* RbHgScCl6 (P-31c, No. 163): r2SCAN+rVV10 calculated band gap E_g 3.15 eV
* AgO (I41/a, No. 88): DFT-HSE06 calculated band gap E_g 0.94 eV; vs expt.: AgO (P21/c): band gap = 1.1 eV (upper end of a quoted experimental range)
* SrCoIrGe2 (I-4m2, No. 119): DFT-HSE06 calculated band gap E_g 0.00 eV
* Li2ZrGeS4 (P2/m, No. 10): DFT-HSE06 calculated band gap E_g 0.48 eV
* NaNbF6 (R-3): DFT-HSE06 calculated band gap E_g 7.69 eV
* Na2FeAtO6 (P21/c, No. 14): DFT-HSE06 calculated band gap E_g 1.34 eV
* RbInPo2 (I4/mcm): DFT-HSE06 calculated band gap E_g 1.35 eV
* PdPt5 (Cmmm): DFT-HSE06 calculated band gap E_g 0.00 eV
* C10H13N3O (P-1, No. 2): DFT-HSE06 calculated band gap E_g 4.44 eV
* CsAcMnSe3 (Cmcm, No. 63): DFT-HSE06 calculated band gap E_g 3.07 eV
* Y3Os2O10 (P-1, No. 2): DFT-HSE06 calculated band gap E_g 0.13 eV
* CaMg3In7 (Cmcm): DFT-r2SCAN calculated band gap E_g 0.00 eV
* NdErSe3 (Cmcm, No. 63): DFT-HSE06 (remark: 4f levels left out) calculated band gap E_g 1.08 eV
* NiTe4O12 (P1, No. 1): DFT-HSE06 calculated band gap E_g 1.27 eV
* Hg2TcO2F4 (C2/m, No. 12): DFT-HSE06 calculated band gap E_g 2.30 eV
* Cu3Mo2O10 (P21/c, No. 14): DFT-HSE06 calculated band gap E_g 0.90 eV
* Ba2LaPdO6 (Fm-3m): DFT-r2SCAN calculated band gap E_g 0.00 eV
* MgH2 (Pbca): DFT-r2SCAN calculated band gap E_g 2.58 eV
* ZnVAs2O7 (P21/c): DFT-HSE06 calculated band gap E_g 3.59 eV
* Hf2ON2 (P1, No. 1): DFT-HSE06 calculated band gap E_g 3.11 eV
* Rb2TcCl2F4 (C2/m, No. 12): DFT-HSE06 calculated band gap E_g 3.89 eV
* CaAl2Si2O7(OH)2·H2O (Pnma, No. 62): DFT-HSE06 calculated band gap E_g 7.11 eV
* Ni3RhS6 (R3, No. 146): DFT-r2SCAN calculated band gap E_g 0.00 eV
* Ba2(HF)3(AsF6)(BF4)2F (P63/mmc, No. 194): DFT-HSE06 calculated band gap E_g 8.27 eV